According to DFT (r2SCAN), cubic IrGeP (space group P2₁3) has an average volume per atom of 16.8 Å^3/atom. According to r2SCAN+rVV10, tetragonal Zr₂SiSb₃ (space group P4/nmm) has a width of the photon-energy interval showing hyperbolic behaviour of 0.00 eV, a C*ab of 3, a L* value of 79, a redness (a*) of -1, a b* value of 3 and a smallest principal value of ħω_p of 1.26 eV. At the DFT (r2SCAN) level, trigonal LiCaIrH₆ (lithium calcium iridium hydride) (space group P3m1) shows an average volume per atom of 12.6 Å^3/atom. According to DFT (PBEsol), cubic CeOs₂ intermetallic (space group Fd-3m) has a square-wire resistivity ρ (w = 8 nm, T = 300 K) of 133.3 μΩ·cm. According to Boltzmann equation in PET-MAD, on a structure that the potential relaxed and DFT didn't, α-V₂O₅ (space group Pmmn) (temperature: 300) has a fractional contribution of the wave-like channel to κph at T = 300 K from the BTE using a machine-learning potential (MLP) of 6 %, a 4-phonon scattering normalised by total scattering for heat-transporting modes at 300 K (phonon Boltzmann equation, MLFF) of 12 % and a MLIP-BTE mean free path Λ50 at 50% thermal conductivity accumulation at 300 K of 13.9 nm. According to HSE06+D3, Ga(NH2)F2 (space group C2221) has a calculated bandgap energy of 5.79 eV. At the DFT (r2SCAN) level, orthorhombic Ba₂PdO₃ (barium palladium oxide) (space group Immm) shows an average volume per atom of 17.5 Å^3/atom. As measured, it has a volume of 17.39 Å³/atom (diffraction). According to DFT (r2SCAN), rock-salt ScSb (space group Fm-3m) has a density of 5.43 g/cm3 and an electronic DOS g(EF) of 0.14 per eV per atom. According to DFT (r2SCAN), Na3TmHg2Pb2 (space group R3m) has a density of 8.61 g/cm3, an energy above the lowest-energy combination of other phases of 37 meV atom⁻¹ and an electronic DOS g(EF) of 0.43 per eV per atom. According to DFT (r2SCAN), rhombohedral Ta₂V₃Ga intermetallic (space group R-3m) has a current spin polarisation (positive for majority spin) of 0.0 %, a smallest principal value of the plasma frequency tensor of 3.71 eV, a maximum plasma frequency over all directions of 3.85 eV, a product of bulk resistivity and electron mean free path of 10.4 10⁻¹⁶ Ω m², a product of bulk resistivity and mean free path along the most favourable axis of 9.9 10⁻¹⁶ Ω m² and a resistivity–mean free path product along the least favorable axis of 11.7 10⁻¹⁶ Ω m². At the r2SCAN+rVV10 level, trigonal Na₃YBi₂ intermetallic (space group P-3m1) shows an electron effective mass m* of 0.56 m_0. At the r2SCAN+rVV10 level, monoclinic V₂Mo₂O₁₁ (vanadium molybdenum oxide) (space group C2/m) (remark: without LO-TO splitting) shows a maximum zone-center phonon frequency (no LO-TO splitting) of 1017 1/cm. At the hybrid DFT (HSE06) level, LiAgCeCl6 (space group P312) shows a calculated bandgap energy of 2.06 eV. According to DFT (r2SCAN), RbKP3 (space group Fmmm) has an average volume per atom of 30.6 Å^3/atom. According to DFT (r2SCAN), rhombohedral CsAgCl₂ (cesium silver chloride) (space group R-3m) has an electronic part of the relative permittivity (εel) of 3.16, a min. optical phonon freq. of 49 1/cm, a maximum zone-center phonon frequency with LO-TO splitting of 181 1/cm and a local-mode frequency of silver with the rest of the lattice clamped of 57 1/cm. At the hybrid DFT (HSE06) level, orthorhombic RbSnBr₃ (rubidium tin bromide) (space group Imma) shows a calculated bandgap energy of 1.35 eV.